First-principles data

formula & symmetry & system & functional & volume [Å3/atom] & experimental value \\
\hline
magnesium zinc telluride MgZnTe$_2$ & Cm & - & GGA-PBEsol & 30.6 & - \\
K2NiF4-type Sr$_2$VO$_4$ & - & -0.75% equibiaxial strain in (110) & PET-OMat-S (machine-learned potential) & 13.7 & unstrained Sr2VO4 (I4/mmm): volume 13.22 Å³/atom (diffraction) \\